| Crystal | Space group | System | Functional | Remark | Mean atomic volume [Å³ per atom] | lab value |
|---|---|---|---|---|---|---|
| Cu₂InAlO₄ | P3̄m1, no. 164 | -0.5% uniaxial strain along [0001] | PBE | - | 12 | - |
| SnSiO4 | P21 | - | SevenNet-0 (machine-learned potential) | - | 17 | - |
| Pb3Zr2TiO9 | Pm | - | PBEsol | - | 14 | - |
| GeSi3 | Pmm2 | at 2 GPa | GFN1-xTB (tight binding) | - | 22 | - |
| In₂GaSb₃ | Imm2, no. 44 | +3.6% uniaxial strain along [100] | r2SCAN | - | 34 | - |
| HgZn₂S₃ | P6₃mc, no. 186 | - | Stillinger-Weber (force field) | - | 21 | - |
| TiZr₃O₈ | I4/mmm, no. 139 | at 6 GPa | PET-MAD-S 1.6+D3(BJ) (machine-learned potential) | - | 10 | - |
| SrCu₂B₂O₆ | I4/mcm, no. 140 | +2% biaxial strain in the (100) plane | PBE | not the ground state | 13 | unstrained SrCu2B2O6 (I4/mcm): volume = 12.25 Å³/atom (diffraction) |
| LiZnSb | P6₃mc, no. 186 | +2.4% uniaxial strain along [010] | LDA | - | 19 | - |
| Ga₂AsSb | P3m1, no. 156 | +2% biaxial strain in the (0001) plane | PBE | - | 28 | - |
| Sn₄PbSi₃ | Pmm2, no. 25 | - | PET-OMat-S (machine-learned potential) | - | 31 | - |
| CoPt₃Ni₂Si₃ | P3m1, no. 156 | - | PBE | - | 15 | - |
| HfZrNb2Se8 | P2/m | - | MACE-MPA-0 (machine-learned potential) | - | 22 | - |
| Ta3SnS6 | P63/mcm | - | LDA | - | 20 | - |
| ZrSn₃S₈ | R3̄m, no. 166 | - | r2SCAN | - | 24 | - |
| Ti₃ReSe₈ | P6̄m2, no. 187 | at 0.5 GPa | GFN1-xTB (tight binding) | doubtful: it relaxed to a cell whose proportions differ from the given one's by over 8% | 19 | - |
| antiperovskite ZnCNi₃ | - | +3% biaxial strain in the (001) plane | PBEsol | - | 11 | - |
| TaMoS2Te2 | P-6m2 | +1.6% uniaxial strain along [0001] | LDA | - | 21 | - |
| LaZn2 | Imma | -0.8% biaxial strain in the (001) plane | PET-OMAD-S (machine-learned potential) | doubtful: it relaxed to a cell whose proportions differ from the given one's by over 8% | 20 | unstrained LaZn2 (Imma): volume = 23.00 Å³/atom (diffraction) |
| CuZn2O3 | P3m1 | - | SevenNet-0 (machine-learned potential) | - | 12 | - |
| Mg₄HfTiSe₈ | P222₁, no. 17 | - | PBEsol | - | 24 | - |
| Cd₂Zn₃SeTe₄ | R3m, no. 160 | at 1.5 GPa | rev-vdW-DF2 | doubtful: the cell isn't fully relaxed | 30 | - |
| GaAlN₂ | Pmn2₁, no. 31 | at 6 GPa | SevenNet-l3i5+D3(BJ) (machine-learned potential) | - | 11 | - |
| NdGa₃ | Pm3̄m, no. 221 | -0.8% biaxial strain in the (001) plane | PET-OMat-S (machine-learned potential) | - | 21 | - |